Computed values

| Crystal | Symmetry | Method | Result | experiment |
|---|---|---|---|---|
| monoclinic PtBrCl | P21 | r²SCAN+rVV10 | net magnetic moment 0.0 μB/atom | - |
| monoclinic potassium chlorate | P21/m | vdW-DF-cx | density 2.32 g/cm³; energy above competing phases 68 meV/atom | density = 2.36 g/cm³ |
| tetragonal Cs3Li2Tl3Br12 | P-4m2 | r²SCAN+rVV10 | net magnetic moment 0.0 μB/atom | - |
| CrO2 | R-3m | r²SCAN+U | lead of parallel spins over the best other order 5.9 meV per magnetic atom | - |
| Sc2Cu2Be15 | R-3m | PBE | volume 10 Å³/atom | - |
| monoclinic TlMgScS3 | P2/m | r²SCAN+rVV10 | density 4.83 g/cm³; cohesive energy 4.53 eV/atom | - |
| cubic cesium hydride | Fd-3m | r2SCAN | volume 32 Å³/atom | CsH (Fm-3m): volume = 32.40 Å³/atom (diffraction) |
| KPdCrF6 | R-3m | r²SCAN+U | net magnetic moment 0.6 μB/atom | - |
| KMn2CuP2 | P4/nmm | r2SCAN | largest atomic moment 3.78 μB; magnetisation 0.00 T; lead of parallel spins over the best other order -467 meV per magnetic atom | - |
| monoclinic LiCr2F6 | Pc | r²SCAN+U | density 3.67 g/cm³; energy above competing phases 6 meV/atom | - |
| TiMoI2Cl4 | C2 | r²SCAN+U+rVV10 | formation energy -1.3 eV/atom | - |
| monoclinic MgCo2V2O8 | C2/m | r²SCAN+U | theoretical band gap once filled with Li 0.62 eV | - |
| zhangpeishanite (barium fluorochloride) | - | r2SCAN | formation energy -3.6 eV/atom | - |
| orthorhombic cobalt tellurite | Pnma | r²SCAN+U | largest atomic moment 2.61 μB; magnetisation 0.00 T; lead of parallel spins over the best other order -11 meV per magnetic atom | - |
| monoclinic NaEuAlNbO6 | Cm | PBEsol | energy to lift an f electron into the empty bands, in the Hubbard-I limit 8.5 eV | - |
| tetragonal SrPt2GeSi | I4mm | r2SCAN | formation energy -0.9 eV/atom | - |